beta′-molybdic oxide, Mg$_\text{Mo}$ defect (site 1 of 2), 1 of 8 replaced / hybrid DFT (HSE06) / theoretical widest band gap in the vicinity of the Fermi level: 1.811 eV / theoretical HOMO-LUMO gap: 1.811 eV / total magnetization of the cell: 4 μ_B / largest single-site spin moment (m$_{max}$): 1.570 μ_B; vs measured: undoped MoO3 (orthorhombic alpha-MoO3, Pnma): band gap = 3.2 eV
monoclinic arsenic(III) telluride, Co$_\text{As}$ defect (6-fold site), 1 of 12 replaced / CAM-B3LYP / theoretical widest band gap in the vicinity of the Fermi level: 3.595 eV / theoretical HOMO-LUMO gap: 3.595 eV; vs measured: undoped As2Te3 (monoclinic, C2/m): band gap = 1.0 eV (0 K)
F1 H1 K2 [P4/mmm], Cs$_\text{K}$ defect (next to 4 F and 2 H), 1 of 16 replaced / hybrid DFT (HSE06) / theoretical widest band gap in the vicinity of the Fermi level: 4.890 eV / theoretical HOMO-LUMO gap: 4.890 eV
GeS2 [I-42d], Cu substituting for Ge, 1 in 10 / DFT (r2SCAN) / theoretical widest band gap in the vicinity of the Fermi level: 2.231 eV / theoretical HOMO-LUMO gap: 0.000 eV; vs measured: undoped GeS2 (amorphous): optical gap = 3.07 eV
Fe1 I1 O6 Sr1 [P312], neutral I$_\text{i}$ defect, supercell of 27 atoms / r²SCANh (remark: not the ground state) / theoretical widest band gap in the vicinity of the Fermi level: 1.229 eV / theoretical HOMO-LUMO gap: 0.495 eV / total magnetization of the cell: 14 μ_B / largest single-site spin moment (m$_{max}$): 4.083 μ_B
cubic calcium metasilicate perovskite [Pm$\bar{3}$m], Sr$_\text{Ca}$ defect, 12.5% Sr-doped / GW (G0W0 from HSE06) / theoretical widest band gap in the vicinity of the Fermi level: 6.808 eV / theoretical HOMO-LUMO gap: 6.808 eV
Cd2 Mg1 O5 Zn2 [Cm], Al$_\text{Cd}$ defect (site 1 of 2), 1 of 10 replaced / hybrid DFT (HSE06) / theoretical widest band gap in the vicinity of the Fermi level: 1.867 eV / theoretical HOMO-LUMO gap: 0.000 eV
InMnGaF6 [P312], neutral Li interstitial, 27-atom cell / hybrid DFT (HSE06) (remark: doubtful) / theoretical widest band gap in the vicinity of the Fermi level: 1.589 eV